crystal & symmetry & case & measured & theory & remark & highest optical phonon frequency at Γ [cm-1] \\
\hline
Mg2HgZn2Se5 & R3m & - & - & DFT (PBEsol) & without LO-TO splitting & 319 \\
tetragonal Nb-Fe-Re compound Nb$_{10}$FeRe & I4/mmm, #139 & - & - & MACE-MPA-0 (machine-learned potential) & without LO-TO splitting & 236 \\
B2 AlIr & - & uniaxial ε_[001] = -2.25%, ε$_⊥$ = 0 & - & HSE06 hybrid DFT & without LO-TO splitting & 309 \\
BaAu2Sn2 & I4/mmm & - & - & HSE12s & without LO-TO splitting & 133 \\
tetragonal strontium palladium gallium phosphide (SrPd$_2$GaP) & I4mm, #107 & - & - & DFT (PBEsol) & without LO-TO splitting & 274 \\
tetragonal Ta-Mo compound TaMo$_7$ & P4/mmm, #123 & - & - & HSE06 hybrid DFT & without LO-TO splitting & 267 \\
tetragonal V-Pd-Au compound VPd$_2$Au & P4/mmm, #123 & -0.75% [100] uniaxial strain & - & DFT (PBEsol) & without LO-TO splitting & 283 \\
ZrAgCu4 & F-43m & - & - & r2SCAN meta-GGA & without LO-TO splitting & 323 \\
rhombohedral titanium nickel silicide (TiNiSi$_4$) & R$\bar{3}$m, #166 & -0.75% [11$\bar{2}$0] uniaxial strain & - & r2SCAN meta-GGA & without LO-TO splitting & 424 \\
orthorhombic Al$_2$Ga$_2$As$_3$Sb & Fmm2, #42 & - & - & GFN1-xTB (tight binding) & without LO-TO splitting & 331 \\
triclinic Sn$_3$Mg$_4$GeAs$_8$ & P1, #1 & - & - & DFT (PBEsol) & without LO-TO splitting & 291 \\
monoclinic gallium aluminum oxide (GaAlO$_3$) & P2$_1$/m, #11 & - & - & DFT-LDA & without LO-TO splitting & 831 \\
trigonal Tl$_2$La$_2$SSe$_3$ & P3m1, #156 & - & - & PET-OMAD-S (machine-learned potential) & without LO-TO splitting & 196 \\
orthorhombic lanthanum aluminum selenide (LaAlSe$_2$) & Pmn2$_1$, #31 & - & - & HSE06 hybrid DFT & without LO-TO splitting & 348 \\
1T-tin diselenide & P$\bar{3}$m1, #164 & -1% [0001] uniaxial strain & - & r2SCAN+D3(BJ) & without LO-TO splitting & 251 \\
orthorhombic hafnium monosilicide (HfSi) & Cmcm, #63 & - & - & MACE-MPA-0 (machine-learned potential) & without LO-TO splitting & 377 \\
tetragonal gallium arsenide (GaAs) & P4$_2$/mnm, #136 & biaxially strained by +1.2% in the (001) plane & unstrained GaAs (F-43m): highest zone-centre phonon = 268.2 cm⁻¹ (far-infrared ellipsometry) & GFN1-xTB (tight binding) & without LO-TO splitting & 223 \\
orthorhombic Hg$_2$Cd$_2$S$_3$Se & Pmm2, #25 & - & - & Stillinger-Weber (force field) & without LO-TO splitting & 364 \\
Au5Tl & Cmmm & - & - & PET-OMat-S (machine-learned potential) & doubtful: it relaxed to a cell whose proportions differ from the given one's by over 8%; without LO-TO splitting & 117 \\
orthorhombic yttrium scandium gallium nitride (YSc$_2$GaN$_4$) & Pmm2, #25 & lattice parameters set to YIn$_2$GaN$_4$ values & - & PET-OMAD-S (machine-learned potential) & without LO-TO splitting & 584 \\
orthorhombic zirconium niobium carbide (ZrNb$_3$C$_4$) & Pmmm, #47 & - & - & HSE06 hybrid DFT & without LO-TO splitting & 667 \\
trigonal Pt-Zn compound PtZn$_2$ & P$\bar{3}$m1, #164 & - & - & HSE06 hybrid DFT & without LO-TO splitting & 193 \\
CoPtO$_2$ delafossite & - & biaxially strained by -1.5% in the (10$\bar{1}$0) plane & unstrained CoPtO2 (delafossite, R-3m): highest zone-centre phonon = 728 cm⁻¹ (A1g, highest of Raman-active modes only, Raman scattering) & PET-OMat-S (machine-learned potential) & without LO-TO splitting & 728 \\
BaAuO2 & C2/m & - & - & DFT (PBEsol) & without LO-TO splitting & 589 \\
orthorhombic silver antimony sulfide (AgSbS$_2$) & Pnma, #62 & - & - & SevenNet-0+D3(BJ) (machine-learned potential) & without LO-TO splitting & 316 \\
monoclinic cesium sodium thallium chloride (CsNa$_2$TlCl$_4$) & P2/m, #10 & - & - & HSE06 hybrid DFT & without LO-TO splitting & 168 \\
orthorhombic Bi$_2$TeO$_6$ & Ccce, #68 & lattice parameters set to Bi$_2$SeO$_6$ values & - & r2SCAN meta-GGA & without LO-TO splitting & 804 \\
tetragonal Sc-Pt-In compound ScPt$_2$In & I$\bar{4}$m2, #119 & - & - & DFT (PBEsol) & without LO-TO splitting & 260 \\
SrZn2GaSi & I4mm & +2.4% uniaxial strain along [100], other dimensions held & - & HSE06 hybrid DFT & without LO-TO splitting & 307 \\
tetragonal Al$_2$In$_2$P$_3$As & P$\bar{4}$m2, #115 & - & - & GFN1-xTB (tight binding) & without LO-TO splitting & 370 \\
trigonal calcium magnesium antimonide (CaMg$_5$Sb$_4$) & P$\bar{3}$m1, #164 & - & - & PET-MAD-S 1.6 (machine-learned potential) & without LO-TO splitting & 253 \\
Cs4HCl2Br & P2/m & - & - & r2SCAN+D4 & without LO-TO splitting & 431 \\